Calculations on ordered Zr<sub>0.5</sub>Ti<sub>0.5</sub>O<sub>2</sub> [Cmmm] with rigid-ion Morse (force field) (remark: without LO-TO splitting) yield a highest zone-center phonon of 910 cm⁻¹. When Zr0.5Ti0.5O2 (zirconium titanate, Zr/Ti disordered, Pbcn) is measured, the highest zone-centre phonon is 790 cm⁻¹ (powder, Raman spectroscopy). With PBEsol, we obtain for Sr<sub>6</sub>CGeO<sub>2</sub> [Imm2] a density of 4.530 g/cm³, a mean distance to the nearest neighbour of 2.595 Å, a lattice constant a of 7.007 Å, a lattice constant b of 9.903 Å, a lattice constant c of 6.786 Å and a mean distance from the C site to its 12 nearest neighbours of 3.446 Å.